How well do first-principles methods describe Pr5Si4 (P41212)?

Volume. In the lab it is 25.97 Å³/atom (diffraction). Calculations give 27.09 Å³/atom with DFT-r2SCAN and 25.91 Å³/atom with DFT-PBEsol.

Density. Experiment gives 5.829 g/cm³ (X-ray). Calculations give 5.56 g/cm³ with DFT-r2SCAN and 5.82 g/cm³ with DFT-PBEsol.